DFT results

[PBE0@PBE] YInAl2O6 (space group Imm2, no. 44): calculated Eg = 4.54 eV
[HSE06@PBE] indium(I) iodide (010) surface (space group Cmcm, no. 63), 12.4 Å thick layer: calculated Eg = 2.06 eV
[PBE+D3(BJ)] Bi2O2Te (space group I4/mmm), (101) surface, 7.6 Å film: calculated Eg = 0.94 eV
[PW91] monoclinic tungsten diphosphide (100) surface, 11.1 Å thick layer: calculated Eg = 0.00 eV [experiment: bulk WP2 (Cmc21): band gap = 0 eV (a metal, no gap)]
[HSE06@PBE] CsRbF2 (11-20) surface (space group R-3m, no. 166), 6.3 Å thick layer: calculated Eg = 5.81 eV
[GLLB-SC] zincblende SiGe (110) surface (space group F-43m, no. 216), 4.0 Å film with H-terminated surfaces: calculated Eg = 3.24 eV [experiment: Si0.5Ge0.5 (alloy, amorphous): optical gap = 1.43 eV (film, hydrogenated a-Si,Ge:H, about 50 at.% Ge, magnetron sputtered, Tauc plot)]
[HSE06+D3(BJ)] cubic Ag2O (space group Pn-3m), (111) surface, 13.6 Å film: calculated Eg = 1.38 eV [experiment: bulk Ag2O (Pn-3m): band gap = 1.2 eV (approximate value)]
[PBEsol] NbW (010) surface (space group Cmmm, no. 65), 6.7 Å thick layer: calculated Eg = 0.00 eV